Calculated properties

1. Sn2BaGe2 in I4/mmm: DFT (LDA) formation energy -0.33 eV/atom
2. PbCdS2 in R3m: DD-r2SCANH calculated minimum vertical band gap 2.448 eV
3. CsCdTlCl6 in P312, -0.75% biaxial strain in the (0001) plane: DFT-r2SCAN lattice parameter a 6.754 Å, lattice constant c 7.921 Å, theoretical density 3.515 g/cm³, average nearest-neighbor distance 2.711 Å, shortest bond length from Cs to its first coordination sphere 3.489 Å, d_max from Cs to its first coordination shell 3.489 Å
4. AlFe6Ge in P4/mmm: r2SCAN+rVV10 density of states within about 0.2 eV of the Fermi energy 0.438 states/eV per atom, spin polarization near EF 11.91 %, maximum atom-resolved spin moment 2.626 μB
5. TiCu2Li2S4 in I-42m: HISS (remark: doubtful) conduction-band effective mass 2.83 m₀
6. SiC in P3m1, +3% biaxial strain in the (11-20) plane: r2SCAN+D3(BJ)-ATM calculated electronic band gap 1.83 eV [experiment: unstrained SiC (2H, P63mc): band gap 3.33 eV (indirect)]
7. HfCuN2 in I41/amd: DFT-PBEsol density of states within about 0.2 eV of the Fermi energy 0.438 states/eV per atom, GH 84.42 GPa, modulus of elasticity (Hill average) 221.0 GPa, second-order elastic constant C11 453.3 GPa, second-order elastic constant C12 188.9 GPa, second-order elastic constant C13 140.5 GPa
8. PtMg2 in C2/c: DFT (LDA) calculated electronic band gap 0.00 eV
9. InBi in F-43m: DFT-r2SCAN average volume per atom 38.6 Å³/atom [experiment: InBi (P4/nmm): volume 29.88 Å³/atom (diffraction)]
10. AlGaScN3 in P-3m1: MS0 hole effective mass (harmonic mean over directions) 0.661 m₀
11. MoWTa2C4 in Amm2: BEEF-vdW average volume per atom 11.1 Å³/atom
12. Pd2SrSb in R-3m: DFT-r2SCAN in-plane ρλ product 11.71 10⁻¹⁶ Ω m², (ρλ)_c 114.5 10⁻¹⁶ Ω m²